Formula & Symmetry & Case & Theory & Remark & Result & experiment \\
\hline
NiPdSi & P4/nmm & - & HSE & - & volume 12.5 Å³/atom & - \\
Ag2SiTeSe2 & Cmc21 & - & r²SCAN & - & calculated band gap 1.05 eV & - \\
AlGaS₂Te & Pmm2 & 2/2 superlattice & HSE & - & median energy of the optical transitions 6.622 eV & - \\
KNaCu₂Se₂ & P-3m1 & - & GGA-PBEsol & - & density 4.447 g/cm³; mean distance to the nearest neighbour 2.657 Å; lattice constant a 4.100 Å; lattice constant c 8.903 Å; mean distance from Se to its 3 nearest neighbours 2.368 Å & - \\
Po₂Bi₂S & - & two-dimensional structure, parallel-stacked bilayer, Po on top of Bi & r2SCAN+D3(BJ) & - & electron affinity 4.31 eV & - \\
PtSnO & Pca2₁ & - & MACE-MPA-0 (machine-learned potential) & - & elastic Debye temperature 247.7 K & - \\
Sr₂Mg₄CuAu & Amm2 & 1/1 superlattice & GGA-PBEsol & - & volume 25.0 Å³/atom & - \\
Hf₂Al₃ & Fdd2 & - & r²SCAN & - & volume 17.9 Å³/atom & - \\
CsTlNiSe₂ & Imm2 & - & r²SCAN & - & volume 29.4 Å³/atom & - \\
La₂Co₂Si₃Ge₃ & Pmm2 & 1/1 superlattice & PET-OMat-S (machine-learned potential) & - & formation energy -0.63 eV/atom & - \\
Ta₂AsP & Pmm2 & 2/2 superlattice & r²SCAN & - & mean distance from As to its 6 nearest neighbours 2.602 Å & - \\
Mg₃ZnSe₄ & P-43m & - & evGW@r2SCAN & - & calculated band gap 4.16 eV & - \\
CaCdP & C2/m & - & r²SCAN & - & median energy of the optical transitions 3.561 eV & - \\
Tl₂K₂SeS & Pmc2₁ & 1/1 superlattice & GGA-PBEsol & - & hole mass (harmonic mean over directions) 1.720 m_e & - \\
Hg₂SnGeP₄ & I-4 & - & SG4 & - & formation energy 0.03 eV/atom & - \\
MnNi₄Cu₃ & P4/mmm & - & LDA & - & formation energy 0.02 eV/atom & - \\
Cr₅Sn & Cmmm & - & r²SCAN & - & volume 12.7 Å³/atom & - \\
ZrSeHI & - & sheet, two layers, turned 180°, Se over I & HSE06+D3 & doubtful & electron affinity 2.33 eV & - \\
cubic antiperovskite Ca₃SiO & - & - & SevenNet-0+D3(BJ) (machine-learned potential) & - & volume 20.2 Å³/atom & Ca3SiO (Pnma): volume = 20.98 Å³/atom (diffraction) \\
HfZrTi₂Te₈ & P2/m & 2/2 superlattice & HSE06+D3(BJ) & - & calculated band gap 0.00 eV & - \\
inverse Heusler Fe₂CoGa & - & - & GGA-PBEsol & - & density of states within about 0.4 eV of the Fermi level 0.834 states/eV per atom; spin polarisation near the Fermi level -16.91 %; largest spin moment on one atom 2.520 μB & - \\
Pd₂AlCu & P4/mmm & 1/1 superlattice & RPA@r2SCAN & - & formation energy -0.65 eV/atom & - \\
vanadium digermanide (VGe₂) & I4/mmm & - & HSE & - & formation energy -0.13 eV/atom & - \\
rutile vanadium dioxide & P4₂/mnm & - & LDA & - & magnetic moment 0.29 μB/atom & - \\